compound & space group & case & functional & remark & volume [Å³/atom] & measured \\
\hline
monoclinic Na$_{3}$Fr$_{2}$Br$_{2}$Cl$_{3}$ & Cm, No. 8 & - & PBEsol & - & 32 & - \\
GaPSe4 & P-42c & at 0.5 GPa & rVV10 & - & 28 & - \\
tetragonal Ni$_{2}$PdHfGe$_{2}$ & P4mm, No. 99 & biaxial ε$_{∥}$ = +2%, (001) plane & LDA & - & 14 & - \\
calcium metagermanate perovskite & Pnma, No. 62 & under uniaxial strain of +1% in the [001] direction & SevenNet-l3i5 (machine-learned potential) & - & 11 & unstrained CaGeO3 (Pnma): volume = 10.32 Å³/atom (diffraction) \\
orthorhombic CuYSrS$_{3}$ & Cmcm, No. 63 & - & PET-OMat-S (machine-learned potential) & - & 22 & - \\
calcio-olivine (calcium orthosilicate) & - & - & LDA & - & 13 & volume = 14.02 Å³/atom (diffraction) \\
rhombohedral ordered In$_{0.25}$Al$_{0.75}$P & R3m, No. 160 & - & PBEsol & - & 22 & - \\
trigonal Sc$_{2}$S & P$\bar{3}$m1, No. 164 & under uniaxial strain of +3.6% in the [1$\bar{1}$00] direction & HSE06 & - & 21 & - \\
CdSiN2 & I-42d & +1.2% biaxial strain in the (001) plane & r2SCAN & - & 12 & - \\
orthorhombic TiCo$_{5}$ & Amm2, No. 38 & - & r2SCAN & doubtful & 11 & - \\
monoclinic SnPbSSe & P2$_{1}$/m, No. 11 & - & PET-OMAD-S (machine-learned potential) & - & 26 & - \\
trigonal In$_{2}$Sc$_{3}$BiN$_{6}$ & P3m1, No. 156 & - & rev-vdW-DF2 & - & 13 & - \\